Calculated properties

When Bi2MgTiO6 (space group R3) is calculated with r2SCANh, the static dielectric constant is 39.5. When CaMg2N2 (space group P-3m1) is calculated with DFT-HSE06, the density of states effective mass of holes calculated with the HSE06 hybrid functional is 1.33 m₀, the Nv*K* for holes (HSE06) is 1.5, the hole mass mh along the lowest-mass direction with the HSE06 hybrid functional is 0.48 m₀, the HSE06 hole effective mass along the heaviest direction is 2.17 m₀, the min[E_VB1(k) − E_VB2(k)] for the top two valence bands near the VBM (HSE06) is 0.01 eV and the assured hole complexity factor calculated with the HSE06 hybrid functional is 1.5. We ran DFT-r2SCAN on SrPo (space group Fm-3m) and found that its elastic shear modulus is 20 GPa and its elastic modulus (E) is 49 GPa. We ran DFT-HSE06 on gallium tantalum oxide (GaTa3O9) (space group Pmma) and found that its theoretical Eg is 4.31 eV. We ran HSEsol, of the electrons alone, at long wavelengths on Zn3PBr3 (space group Pm) and found that its Δn is 0.065 and its RI is 2.102. When the (111) intermetallic Pr3Sn5 surface (space group Cmcm) is calculated with DFT-r2SCAN, the γ_surf is 0.58 J m⁻². When barium selenide (BaSe3) (space group P-42_1m) is calculated with DFT-r2SCAN, the B0 is 33 GPa. When Pd2InAl (space group P4/mmm) is calculated with DFT-r2SCAN, the ρph(300 K) along the best-conducting direction (r2SCAN, SOC-corrected where applicable) is 8.25 uOhm cm. When the (110) intermetallic Mn3FeAl4 surface (space group P4/mmm) is calculated with DFT-r2SCAN, the electron work function is 4.52 eV. When lutetium copper oxide (Lu2CuO4) (space group I4/mmm) is calculated with Meep, on r2SCAN+U with the gap of HSE06, the 193 nm extinction ratio as a wire-grid polarizer is 5.7 dB and the 193 nm transmittance as a wire-grid polarizer is 68 %. When copper cadmium gallium telluride (CuCd2GaTe4) (space group I-42m) is calculated with AMSET without the carriers' screening of phonons (r2SCAN's bands fitted to HSE06's, with spin-orbit coupling), the polar optical phonon (POP) fraction of intrinsic hole scattering at 600 K is 94 %, the thermoelectric power factor (PF) anisotropy ratio, best/worst axis, with hole doping optimized for the best axis (AMSET, T = 600 K) is 1.0, the AMSET best-axis power factor S²σ at optimal hole doping at 600 K is 16.6 μW/(cm K²), the σ (p = 10¹⁹ cm⁻³, 600 K, AMSET) is 52 S/cm and the hole mobility at p = 10¹⁹ cm⁻³ and 600 K (AMSET) is 33 cm²/(V s). When a (012)-oriented surface of K2Dy(CO3)(PO4) (space group P2_1/m) is calculated with DFT-r2SCAN, the γ_surf is 0.44 J m⁻². We ran DFT-r2SCAN on intermetallic Ti5InAl4 (space group P4/mmm) and found that its elastic shear modulus is 71 GPa and its elastic modulus (E) is 177 GPa. We ran DFT-r2SCAN on intermetallic BaCaSn (space group Pnma) (temperature: 600, carriers: holes, doping: 19) and found that its thermoelectric power factor (PF) anisotropy ratio, best/worst axis, with hole doping optimized for the best axis (AMSET, T = 600 K) is 9.2, its figure of merit zT at 600 K and optimal hole doping, using an assumed value of κl is 0.31, its hole deformation potential Ξh is 2.6 eV, its ε∞ used in AMSET is 14.2, its relative permittivity εr (static, AMSET input) is 26.0 and its effective polar phonon frequency in energy units is 15 meV. When intermetallic CaIrIn4 (space group Pmma) is calculated with Ziman's formula (on r2SCAN's electron-phonon coupling, with PBEsol's spin-orbit correction), the relative increase in electron-phonon resistivity with temperature at 300 K in r²SCAN (spin-orbit correction included, if any) is 0.347 % per K. When tantalum nickel phosphide (TaNi4P2) (space group P4_2/mnm) is calculated with r2SCAN+rVV10, the magnetization M is 0.00 μ_B/atom. We ran DFT-r2SCAN on copper magnesium oxide (CuMg3O4) (space group I4/mmm) and found that its B0 is 175 GPa. When cadmium beryllium telluride (Cd2BeTe3) (space group Cmc2_1) (temperature: 300, mass of: Cd, mass: 200.6) is calculated with Boltzmann equation in r2SCAN, with Cd's mass set to 200.6, the off-diagonal share of the phonon thermal conductivity at 300 K from r2SCAN Boltzmann transport with one atomic species assigned a different mass is 1.50 %, the r2SCAN BTE 4ph share of heat-carrying phonon scattering at T = 300 K with mass substitution on one element is 15.8 %, the phonon mean free path at 50% cumulative lattice thermal conductivity at 300 K (BTE, r2SCAN, one element's mass changed) is 210.3 nm, the lattice thermal conductivity along the a axis at 300 K from the Boltzmann transport equation in r2SCAN with the atomic mass of one element changed is 3.21 W m⁻¹ K⁻¹, the κL along b at 300 K (r2SCAN, phonon BTE, modified mass for one element) is 3.31 W m⁻¹ K⁻¹ and the lattice thermal conductivity along the c axis at 300 K (BTE, r2SCAN, one element's mass modified) is 3.52 W m⁻¹ K⁻¹. We ran r2SCAN+U on praseodymium copper iron oxide (Pr2CuFeO6) (space group P2_1/c) and found that its atomic volume is 11.7 Å³ per atom. We ran DFT-r2SCAN on Ti6C2O (space group P4_2/mnm) and found that its magnetization M is 0.00 μ_B/atom. We ran DFT-r2SCAN on intermetallic TiAg3 (space group P4/nmm) and found that its formation energy from the elements is -0.03 eV atom⁻¹. When scandium cobalt silicide (Sc3Co2Si3) (space group Cmcm) is calculated with DFT-r2SCAN, the formation energy from the elements is -0.80 eV atom⁻¹. When RaSb2O6 (space group Cmcm) is calculated with DFT-r2SCAN, the BTE-calculated LTC along the a axis at 300 K using r2SCAN is 9.14 W m⁻¹ K⁻¹, the component of the lattice thermal conductivity tensor along b at 300 K (DFT-r2SCAN, BTE) is 4.26 W m⁻¹ K⁻¹, the c-axis phonon thermal conductivity κph at T = 300 K (Boltzmann transport equation, r²SCAN meta-GGA) is 4.53 W m⁻¹ K⁻¹, the Λ at κ_cum/κL = 0.5 (r2SCAN phonon BTE, 300 K) is 27.9 nm, the lattice contribution to the thermal conductivity at 300 K (directional average, single isotope per element, r2SCAN + BTE) is 5.99 W m⁻¹ K⁻¹ and the Γ_4ph/Γ_total of heat-carrying phonons at 300 K (r2SCAN, BTE) is 6.3 %. When witherite (BaCO3) (space group Pnma) (temperature: 300) is calculated with DFT-HSE06, the lattice thermal conductivity along the most conductive direction at 300 K from the Boltzmann transport equation with HSE06 is 2.10 W m⁻¹ K⁻¹, the orientation-averaged phonon thermal conductivity at 300 K excluding phonon-isotope scattering (BTE with the HSE06 hybrid functional) is 2.06 W m⁻¹ K⁻¹, the 4ph share of the total scattering rate of heat-carrying phonons at 300 K (HSE06 phonon BTE) is 16.5 %, the mean free path above which phonons carry half of the heat at 300 K (Boltzmann transport, HSE06) is 11.6 nm, the κL along a at 300 K (HSE06, BTE) is 1.97 W m⁻¹ K⁻¹ and the BTE-calculated LTC along the b axis at 300 K using HSE06 is 2.09 W m⁻¹ K⁻¹. As measured, it has a thermal conductivity of 2.3 W/(m K) (polycrystal, 99% dense, 308 K, steady state). When the (10-13) intermetallic Ba4Zn3Ga5 surface (space group P-6m2) is calculated with DFT-r2SCAN, the γ_surf is 0.67 J m⁻². When Sr2CoNiGe2N (space group Cm) is calculated with DFT-r2SCAN, the magnetization M is 0.00 μ_B/atom. We ran r2SCAN+rVV10 on the (411) bcc Fe surface (space group Im-3m) and found that its γ_surf is 2.90 J m⁻². In experiments on Fe (δ, Im-3m), the mean surface energy is 2.22 J/m² (high temperature, near melting point). When Fe2O(BO3) (space group P2_1/c) is calculated with r2SCAN+U, the atomic volume is 10.0 Å³ per atom. In experiments on it, the volume is 9.83 Å³/atom (diffraction). We ran Boltzmann equation in PBEsol on defect chalcopyrite CdGa2Te4 (space group I-4) (temperature: 300) and found that its isotropic average of κph at T = 300 K from the Peierls-Boltzmann equation at the PBEsol level is 2.76 W m⁻¹ K⁻¹, its phonon thermal conductivity κph in the direction where it is lowest, from the Boltzmann equation with the PBEsol functional at 300 K is 2.61 W m⁻¹ K⁻¹, its max/min anisotropy ratio of κ_lat at 300 K from Boltzmann transport calculations using the PBEsol functional is 1.17, its mean relative phonon linewidth at 300 K (BTE, PBEsol) is 1.17 % and its fraction of lattice thermal conductivity due to wave-like tunneling at 300 K from the Boltzmann transport equation with PBEsol is 1.55 %. We ran r2SCAN+rVV10 on In2BiP (space group I-42d) and found that its formation energy from the elements is -0.16 eV atom⁻¹. We ran r2SCAN+U on Cu6CrO8 (space group Fm-3m) (remark: without scattering by spins) and found that its BTE-calculated LTC along the a axis at 300 K using r2SCAN+U is 11.91 W m⁻¹ K⁻¹, its b-axis κL at 300 K from the phonon BTE with r2SCAN+U is 11.91 W m⁻¹ K⁻¹, its lattice thermal conductivity along the c axis at 300 K (BTE, r2SCAN+U) is 11.91 W m⁻¹ K⁻¹, its phonon thermal conductivity κph in the direction where it is highest, from the Boltzmann equation with r2SCAN+U at 300 K is 11.91 W m⁻¹ K⁻¹ and its average κL at 300 K without isotope scattering (r2SCAN+U, phonon BTE) is 12.35 W m⁻¹ K⁻¹. We ran Boltzmann equation in PET-MAD, on a structure that the potential relaxed and DFT didn't on AgIn2PS2 (space group I-4m2) (temperature: 300) and found that its relative coherence contribution to the lattice thermal conductivity at 300 K (BTE, machine-learned potential) is 6.84 %, its relative contribution of four-phonon processes to the scattering of heat-carrying modes at 300 K, from the Boltzmann transport equation with a machine-learned potential is 32.7 %, its Λ at κ_cum/κL = 0.5 (MLP-based phonon BTE, 300 K) is 7.0 nm, its 300 K lattice thermal conductivity (LTC) along a from the Peierls–Boltzmann equation using a machine-learned potential is 1.61 W m⁻¹ K⁻¹, its lattice contribution to the thermal conductivity along b at 300 K (Boltzmann transport, ML interatomic potential) is 1.61 W m⁻¹ K⁻¹ and its lattice contribution to the c-axis thermal conductivity at 300 K from Boltzmann transport theory with a machine learning potential (MLP) is 0.61 W m⁻¹ K⁻¹.